Simulation summary

Calculations on a neutral S vacancy (site 1 of 6) in trigonal HfSnPtS6 (space group P3m1, no. 156) (supercell of 36 atoms) with N12-SX yield a calculated max. energy gap near EF of 0.924 eV and a calculated electronic gap between occupied and empty levels of 0.924 eV.
Calculations on a substitutional Nb impurity at the vanadium site in hexagonal V2W3N5 (space group P-6m2, no. 187) (1 in every 8 substituted) with r²SCAN (remark: doubtful: the cells may differ in a second way, such as a distortion that only some of them made, so their differences needn't come from the stated change) yield a substitution energy E_sub of 0.20 eV.
Calculations on tetragonal Cs2AgPbBrCl5 (space group I4, no. 79) with GGA-PBEsol yield a bulk modulus K of 31 GPa.
With r²SCAN, we obtain for neutral H at an interstitial site in tetragonal YW4O12 (space group I4/mmm, no. 139) (supercell of 34 atoms) (remark: doubtful: a missing or small moment may come from starting with too little spin, or none) a N(E) within ~0.4 eV of EF of 0.257 states/eV per atom.
With HSE, we obtain for the (010) facet of orthorhombic Co4Pt3Ni (space group Immm, no. 71) (d_slab = 5.6 Å) (remark: doubtful: it includes the strain energy of another functional's geometry) a surface energy per unit area of 1.69 J/m^2.
Calculations on the (100) facet of tetragonal YCoSi (space group P4/nmm, no. 129) (d_slab = 5.9 Å) with r²SCAN yield a N(E) within ~0.2 eV of EF of 0.858 states/eV per atom.
Calculations on monoclinic Pb3CdSeTe3 (space group Cm, no. 8) with SevenNet-l3i5 (machine-learned potential) yield a bulk modulus K of 39 GPa.
With GGA-PBEsol, we obtain for a substitutional Cl impurity at the Se site in cubic PbSe2 (space group Pa-3, no. 205) (1 in every 16 substituted) a substitution energy E_sub of -0.89 eV.
With r²SCAN, we obtain for tetragonal LaPd2GaGe (space group P4/nmm, no. 129) a N(E) within ~0.4 eV of EF of 0.635 states/eV per atom.
With GGA-PBEsol, we obtain for the (11-20) facet of hexagonal Zr2VC (space group P63/mmc, no. 194) (d_slab = 6.4 Å) a magnetic moment per atom of 0.00 μB/atom.
Calculations on a substitutional W impurity at the Si site in hexagonal Ti5Si3 (space group P63/mcm, no. 193) (1 in every 12 substituted) with r2SCAN+D3(BJ)-ATM yield a N(E) within ~0.4 eV of EF of 0.710 states/eV per atom.
With DFT-LDA, we obtain for the (010) facet of orthorhombic TiV2C2 (space group Immm, no. 71) (d_slab = 4.0 Å) (remark: doubtful: it includes the strain energy of another functional's geometry) a surface energy per unit area of 2.84 J/m^2.
With HSEsol, we obtain for a neutral Pt antisite on the Te site (site 1 of 2) in trigonal Pt5Se8Te2 (space group P3m1, no. 156) (supercell of 45 atoms) a N(E) within ~0.4 eV of EF of 0.166 states/eV per atom.
Calculations on a neutral Cs vacancy (10-fold site) in rhombohedral Cs4SSe (space group R-3m, no. 166) (vs. pure elements, 24 atoms/cell) with HSE (remark: doubtful: it includes the strain energy of another functional's geometry) yield an E_f of 2.72 eV.
Calculations on the (100) facet of monoclinic Ag2Cu7 (space group C2/m, no. 12) (d_slab = 20.8 Å) with HSE (remark: doubtful: it includes the strain energy of another functional's geometry) yield a surface energy per unit area of 1.16 J/m^2.
With HSE, we obtain for S substituting for O in NaPdO6I (space group P312) (5.56% S) a lattice parameter a of 5.145 Å, a c-axis lattice parameter of 5.371 Å, a mean dopant–neighbour distance over the 2 closest atoms of 2.291 Å and a volume change per atom of 4.747 %.
Calculations on orthorhombic SrAu2SnS4 (space group I222, no. 23) with r²SCAN yield a directionally averaged hole effective mass (harmonic mean) of 0.674 mₑ.
With vdW-DF-cx, we obtain for the (010) surface of BaHOCl (space group Pnma) (7.1 Å film) (remark: doubtful: it includes the strain energy of another functional's geometry) a surface energy per unit area of 0.47 J/m^2.
Calculations on a neutral O vacancy (next to 3 Cr and 2 Mg) in MgCr2O4 (space group Cmcm) (42-atom cell) with HSE (remark: not the ground state) yield a mean outward NN displacement Δr around the defect of 0.048 Å and a maximum change in position of a host atom of 0.198 Å.
Calculations on a neutral Ga vacancy (site 3 of 4) in InGa4N5 (space group Cm) (30-atom cell) with M05 (remark: doubtful) yield a calculated max. energy gap near EF of 1.411 eV. Measurements on In0.20Ga0.80N (alloy, P63mc) find a band gap of 2.4 eV (film, 298 K, n-type, corrected for Fermi energy using interpolated electron mass, resonant Raman scattering).
With GGA-PBEsol, we obtain for trigonal K3DyV2O8 (space group P-3m1, no. 164) (remark: not the ground state) a lattice parameter a of 5.898 Å and a c-axis lattice parameter of 7.518 Å. As measured, K3DyV2O8 (P-3m1) has a = 5.902, c = 7.605 Å (293 K, diffraction).
With DD-RSH-CAM, we obtain for Sb substituting for Se (3-fold site) in PbCdSe2 (space group R3m) (1 in 14) a M_tot per cell of 1 μ_B and a maximum site-projected spin moment of 0.355 μ_B.
With MACE-MPA-0 (machine-learned potential), we obtain for the (10-11) facet of rhombohedral YLuO3 (space group R-3, no. 148) (d_slab = 9.3 Å) a surface energy per unit area of 1.63 J/m^2.
Calculations on the (11-20) facet of rhombohedral Pt2AuCu (space group R-3m, no. 166) (d_slab = 12.4 Å) with HSE (remark: doubtful: it includes the strain energy of another functional's geometry) yield a surface energy per unit area of 1.69 J/m^2.
Calculations on the (010) facet of monoclinic Sc3NO3 (space group P21/m, no. 11) (d_slab = 4.7 Å) with r²SCAN yield an ionization potential (IP) of 5.13 eV.
With r²SCAN, we obtain for a neutral Pt antisite on the Si site (site 2 of 3) in tetragonal La2Pt3InSi4 (space group P-4m2, no. 115) (supercell of 30 atoms) a mean outward NN displacement Δr around the defect of 0.181 Å and a maximum change in position of a host atom of 0.184 Å.
Calculations on a substitutional B impurity at the Ge site in orthorhombic Cd2GeAs4 (space group Pnma, no. 62) (1 in every 4 substituted) with HSE (remark: doubtful) yield a calculated max. energy gap near EF of 0.506 eV and a calculated electronic gap between occupied and empty levels of 0.000 eV.
Calculations on a film, in (110) orientation, of Y8RuCu2 (around 10 Å in thickness, indices relative to the ordered structure's axes) with r²SCAN yield a vacuum work function of 3.00 eV.
Calculations on Pd9AuSn2 (space group P4/mmm) with r²SCAN yield a N(E) within ~0.4 eV of EF of 0.727 states/eV per atom.
With HSE, we obtain for a neutral Ge antisite on the Si site in tetragonal Zr2Cu2GeSiP2 (space group P-4m2, no. 115) (supercell of 32 atoms) a N(E) within ~0.4 eV of EF of 0.113 states/eV per atom.
Calculations on a substitutional Pt impurity at the Nb site in 211 MAX phase Nb2AlC (1 in every 16 substituted) with TM yield a N(E) within ~0.4 eV of EF of 0.393 states/eV per atom.
With r²SCAN, we obtain for Li substituting for Si in SiO2 (space group P6322) (1 in 12) a calculated max. energy gap near EF of 4.804 eV and a calculated electronic gap between occupied and empty levels of 0.320 eV. In the lab, undoped SiO2 (phase not stated) shows a band gap of 9.0 eV (300 K).